Simulation summary

According to r2SCAN meta-GGA, Ge$_{2}$CO$_{6}$ in No. 5 has a directionally averaged hole effective mass (harmonic mean) of 3.484 m₀, a Hill shear modulus of 44.50 GPa, an E$_{Hill}$ of 112.9 GPa, a Poisson's ratio (Voigt–Reuss–Hill average) of 0.269 and a polycrystalline P-wave velocity of 5.778 km s⁻¹.
According to optB88-vdW, LiSnBi in F-43m has an average volume per atom of 32 Å³/atom.
At the PBE+D3(BJ) level, calcium bismuth tin oxide (CaBi$_{2}$SnO$_{6}$) in No. 148 (+1.5% biaxial strain in the (0001) plane) (remark: doubtful) shows a directionally averaged hole effective mass (harmonic mean) of 2.381 m₀.
According to r2SCAN+rVV10, NbMoS$_{3}$Se in No. 156 has an electronic density of states near the Fermi level (within about 0.2 eV) of 0.436 states/eV per atom.
According to PW91, GeSi$_{2}$ in No. 156 (-3% uniaxial strain along [0001]) has an energy difference ΔE with respect to the unstrained lattice of 9.859 meV per atom and a uniaxial stress σ (positive in tension) of -4.842 GPa.
According to DFT-LDA, the Ru-Fe compound RuFe in No. 65 has an electronic density of states near the Fermi level (within about 0.2 eV) of 1.417 states/eV per atom, an average Fermi velocity of 3.495 10⁵ m/s, a near-E$_{F}$ spin polarization of -3.66 % and a largest single-site spin moment (m$_{max}$) of 2.507 μB.
At the EAM (force field) level, the Mo-Pt compound Mo$_{3}$Pt in No. 221 shows a polycrystalline P-wave velocity of 3.536 km s⁻¹, a S-wave velocity of the polycrystalline material of 1.519 km s⁻¹ and an elastic Debye temperature θ$_{D}$ of 200.3 K.
According to r2SCAN meta-GGA, ordered In$_{0.5}$Ga$_{1.5}$O$_{3}$ in No. 146 (-2.4% biaxial strain in the (0001) plane) has a computed lowest direct band-gap energy E$_{dir}$ of 3.131 eV. Experiment gives In0.5Ga1.5O3 (alloy, monoclinic beta-Ga2O3 type (dominant), C2/m) a band gap of 4.55 eV (film).
At the DFT (PBE) level, tantalum vanadium oxide (TaVO$_{5}$) in No. 11 (+1.12% shear strain between [010] and [001]) shows a computed lowest direct band-gap energy E$_{dir}$ of 1.675 eV.
According to r2SCAN meta-GGA, beta-TaNO in P21/c has a lowest Γ-point phonon frequency excluding acoustic modes (imaginary reported as negative) of 129.7 cm⁻¹.
At the PET-MAD-S 1.6 (machine-learned potential) level, the Nb-W compound NbW in No. 65 shows a lowest Γ-point phonon frequency excluding acoustic modes (imaginary reported as negative) of 145.3 cm⁻¹.
According to DFT (PBEsol), the Li-Pt compound Li$_{2}$Pt in No. 191 (remark: doubtful) has a mean NN distance of 2.482 Å and an a-axis length of 4.170 Å. As measured, it has a = 4.2, c = 2.655 Å (diffraction).
At the SCAN level, the Au-Mn compound AuMn in No. 221 (remark: not the ground state) shows a computed band gap of 0.0 eV. Experimentally, AuMn (phase not stated) has a band gap of 0 eV (metallic, no gap).
At the DFT (PBEsol) level, ordered Zr$_{0.5}$Ti$_{0.5}$Si in No. 11 shows an average volume per atom of 16 Å³/atom.
According to r2SCAN+rVV10, ordered W$_{0.25}$Mo$_{0.75}$S$_{2}$ in No. 25 (+1% biaxial strain in the (010) plane) has an electron effective mass of 0.61 m₀.
At the SevenNet-0 (machine-learned potential) level, the Co-Al compound CoAl$_{4}$ in No. 166 (remark: without LO-TO splitting) shows a top zone-centre optical mode of 319 cm⁻¹.
According to TPSS, ordered Ta$_{0.5}$Nb$_{0.5}$P in No. 187 (+2.25% biaxial strain in the (0001) plane) (remark: doubtful) has an electronic density of states near the Fermi level (within about 0.2 eV) of 0.189 states/eV per atom.
At the HSEsol level, Cd2SSe in P-4m2 shows a computed lowest direct band-gap energy E$_{dir}$ of 1.661 eV.
According to DFT (PBEsol), SrFe$_{2}$P$_{4}$O$_{14}$ in No. 2 (+3% biaxial strain in the (001) plane, other dimensions held) (remark: not the ground state; doubtful) has an electron effective mass of 6.11 m₀.
According to DFT (PBEsol), Na2ThF6 in #189 has a directionally averaged hole effective mass (harmonic mean) of 2.502 m₀, a Hill shear modulus of 22.75 GPa, an E$_{Hill}$ of 59.94 GPa, a C11 of 72.22 GPa and a C12 of 42.24 GPa.
According to rev-vdW-DF2, cadmium zinc fluoride (Cd$_{2}$ZnF$_{6}$) in No. 71 (at 12 GPa) has an a-axis length of 3.670 Å, a length of lattice vector b of 5.182 Å, a c of 10.80 Å, a calculated density of 6.532 g cm⁻³, a mean NN distance of 2.169 Å and a min. F–1NN distance of 2.123 Å.
According to GFN1-xTB (tight binding), NiSi2 in Fm-3m (+3% biaxial strain in the (001) plane) (remark: without LO-TO splitting) has a top zone-centre optical mode of 267 cm⁻¹.
According to CHGNet 0.3.0 (machine-learned potential), the Fe-Co-Pd compound Fe$_{5}$Co$_{4}$Pd in No. 123 (+1% biaxial strain in the (001) plane) has an average volume per atom of 12 Å³/atom.
At the PET-OMAD-S (machine-learned potential) level, SnCSi$_{6}$ in No. 160 shows a C44 of 44.96 GPa.
At the DFT (PBE) level, lacunar spinel V$_{4}$GaS$_{8}$ in No. 216 shows a largest single-site spin moment (m$_{max}$) of 1.209 μB. Experiment gives V4GaS8 (rhombohedral lacunar spinel, R3m) an ordered moment of 0.22 μB (for V, 1.5 K, powder neutron diffraction).
At the DFT (PBEsol) level, ordered W$_{0.75}$Mo$_{0.25}$S$_{3}$ in No. 123 shows an average volume per atom of 25 Å³/atom.
According to GFN1-xTB (tight binding), Nb$_{3}$MoS$_{7}$Se in No. 156 (+0.5% biaxial strain in the (0001) plane) has an electronic density of states near the Fermi level (within about 0.4 eV) of 0.744 states/eV per atom, an energy difference ΔE with respect to the unstrained lattice of 0.510 meV per atom and an average in-plane stress (σ$_{xx}$ + σ$_{yy}$)/2 (tensile > 0) of 0.717 GPa.
At the DFT (PBEsol) level, InAsNi$_{2}$O$_{6}$ in No. 146 (on the lattice of InSbNi2O6) (remark: doubtful: the gap is so narrow that the bands may be crossed or inverted) shows a computed lowest direct band-gap energy E$_{dir}$ of 0.115 eV.
At the PET-OMat-S (machine-learned potential) level, ordered In$_{0.75}$Ga$_{0.25}$Te$_{0.875}$S$_{0.125}$ in No. 38 (+2% uniaxial strain along [100], other dimensions held) shows an energy difference ΔE with respect to the unstrained lattice of 2.018 meV per atom and a uniaxial stress σ (positive in tension) of 1.004 GPa.
According to DFT (PBEsol), Sr2TiPbO6 in Fm-3m has an electron effective mass of 0.38 m₀.
According to r2SCAN meta-GGA, double perovskite Sr2TiMoO6 in Fm-3m, No. 225 has a formation energy per atom of -3.0 eV/atom.
According to revTPSS, RuCo2Ni2Si10 in I4mm (at 12 GPa) has an average volume per atom of 12 Å³/atom.